crystal; symmetry; case; theory; remark; result; expt.
1T-platinum disulfide; -; substitutional vanadium on the Pt site, 16.7% V; HSE06+D3(BJ); doubtful: the moment doesn't fit the electron count, so bands are partly filled on this k-mesh; "calculated widest gap near the Fermi level 0.707 eV; calculated gap between filled and empty levels 0.000 eV; net spin moment of the cell 1.444 μB; largest spin moment on one atom 1.823 μB"; undoped PtS2 (P-3m1): band gap = 0.7 eV (powder, quoted from Hulliger)
HfSSe; No. 156; neutral S self-interstitial, 45-atom cell; HSE06@PBE; -; "calculated widest gap near the Fermi level 1.111 eV; calculated gap between filled and empty levels 1.111 eV"; -